Simulation summary

Compound & Symmetry & System & Theory & Remark & Bulk elastic modulus [GPa] & measured \\
\hline
Na3EuBi2S6 & C2/m & - & PET-OMat-S (machine-learned potential) & - & 40 & - \\
Mn2FePb & P4/mmm & - & HSE06 & doubtful & 70 & - \\
LaIr5Al2 & I4/mmm & - & HSE06 & - & 212 & - \\
alpha-stannous sulfide & - & at 3 GPa & PET-OMAD-S (machine-learned potential) & - & 58 & SnS (Pnma) at ambient pressure: bulk modulus 38.68 GPa (polycrystal, 97% dense, ultrasonic speeds) \\
Na2BiInTe4 & P2/m & - & PBEsol & - & 31 & - \\
GeMg4Mn4Si3 & I4mm & - & PBEsol & not the ground state & 99 & - \\
YNiHgGe2 & I-4m2 & - & PBEsol & - & 103 & - \\
LuCu2GaS4 & I-4 & - & PBEsol & - & 80 & - \\